{"compound": "Pd2PtAg", "space_group": "R-3m", "method": "DFT (r2SCAN)", "bulk elastic modulus [GPa]": 179}
{"compound": "hexagonal CrLiO₂", "space_group": "P6₃mc", "method": "r2SCAN+rVV10", "max. atomic moment [μ_B]": 2.35, "saturation magnetic polarisation J_s [T]": 0.00, "energy gain of the FM state over the most stable alternative spin configuration [meV per magnetic atom]": -91, "experimental value": "CrLiO2 (R-3m): ordered moment = 2.68 μB (for Cr, neutron diffraction)"}
{"compound": "CaNi3In2", "space_group": "P6/mmm", "system": "compare: mixture", "method": "RPBE", "V_0 (RPBE) [A^3/atom]": 18.61, "ΔE_f (RPBE) [eV atom⁻¹]": -0.204}
{"compound": "Li3Cr2O5", "space_group": "C2/m", "method": "r2SCAN+U", "crystallographic density D_x [g cm⁻³]": 3.98, "E_hull (compound itself excluded from the hull) [meV per atom]": 18, "DOS at E_F [per eV per atom]": 0.10}
{"compound": "orthorhombic Ga₅P₃Se₃", "space_group": "I2₁2₁2₁", "method": "hybrid DFT (HSE06)", "magnetization M [μ_B/atom]": 0.00}
{"compound": "double perovskite MoCoBa₂O₆", "method": "DFT (r2SCAN)", "magnetization M [μ_B/atom]": 0.00}
{"compound": "PbSe", "space_group": "P63/mmc", "method": "r2SCAN+rVV10", "cell volume per atom [A^3/atom]": 35.4, "experimental value": "PbSe (Fm-3m): volume = 28.45 Å³/atom (120 K, diffraction)"}
{"compound": "orthorhombic Ga₂Mn₂Sr₄O₁₁", "space_group": "Cmmm", "method": "DFT (r2SCAN)", "formation energy from the elements [eV atom⁻¹]": -2.52}
{"compound": "rhombohedral Ba₂AsBr", "space_group": "R3̄m", "system": "start: r²SCAN", "method": "GW (G0W0@r2SCAN)", "computed bandgap energy [eV]": 2.27}
{"compound": "tetragonal TaTiFeO₆", "space_group": "P4̄2₁m", "method": "DFT (PBE)", "magnetization M [μ_B/atom]": 0.00}
{"compound": "PbSb2O6-type CaSb2O6", "space_group": "P-31m", "method": "DFT (PBE)", "crystallographic density D_x [g cm⁻³]": 5.03, "E_coh per atom [eV atom⁻¹]": 4.74}
{"compound": "orthorhombic KH₄F₅", "space_group": "C222₁", "method": "hybrid DFT (HSE06)", "computed lowest direct bandgap [eV]": 9.92}
{"compound": "NaTl2ScF6", "space_group": "P4/mmm", "method": "DFT (r2SCAN)", "cell volume per atom [A^3/atom]": 15.7}
{"compound": "Na2S3O10", "space_group": "C2", "method": "DFT (r2SCAN)", "computed lowest direct bandgap [eV]": 5.99}
{"compound": "Cs3AuSn4", "space_group": "Pmmn", "method": "DFT (PBE)", "cell volume per atom [A^3/atom]": 45.1}
{"compound": "cubic AlGd₂Li", "space_group": "Fm3̄m", "method": "DFT (r2SCAN)", "crystallographic density D_x [g cm⁻³]": 5.76, "E_hull (compound itself excluded from the hull) [meV per atom]": 35, "E_coh per atom [eV atom⁻¹]": 3.53, "DOS at E_F [per eV per atom]": 0.66}
{"compound": "triclinic Fe₂Li₅O₇", "space_group": "P1̄", "method": "r2SCAN+U", "max. atomic moment [μ_B]": 3.26, "saturation magnetic polarisation J_s [T]": 0.00, "energy gain of the FM state over the most stable alternative spin configuration [meV per magnetic atom]": -28}
{"compound": "trigonal CrLiTe₂", "space_group": "P3̄m1", "method": "DFT (PBE)", "max. atomic moment [μ_B]": 3.04, "saturation magnetic polarisation J_s [T]": 0.00, "energy gain of the FM state over the most stable alternative spin configuration [meV per magnetic atom]": -1, "experimental value": "ordered moment = 3.09 μB (for Cr, 1.8 K, neutron powder diffraction)"}
{"compound": "monoclinic WS₄", "space_group": "Cm", "method": "r2SCAN+rVV10", "magnetization M [μ_B/atom]": 0.00}
{"compound": "CaMgPt2", "space_group": "P63/mmc", "method": "DFT (r2SCAN)", "cell volume per atom [A^3/atom]": 19.5}
{"compound": "rhombohedral LaNaSe₂", "space_group": "R3̄m", "method": "DFT (r2SCAN)", "cell volume per atom [A^3/atom]": 28.6}
{"compound": "cubic LaNaCs₂I₆", "space_group": "Fm3̄m", "method": "HSEsol", "computed bandgap energy [eV]": 4.19}
{"compound": "monoclinic Ag₃Na₂O₄", "space_group": "C2/m", "method": "DFT (r2SCAN)", "max. atomic moment [μ_B]": 0.19, "saturation magnetic polarisation J_s [T]": 0.00, "absolute value of the spin polarization at E_F [%]": 0.0, "energy gain of the FM state over the most stable alternative spin configuration [meV per magnetic atom]": -2.6}
{"compound": "marcasite-type MnSb₂", "method": "DFT (r2SCAN)", "cell volume per atom [A^3/atom]": 24.3}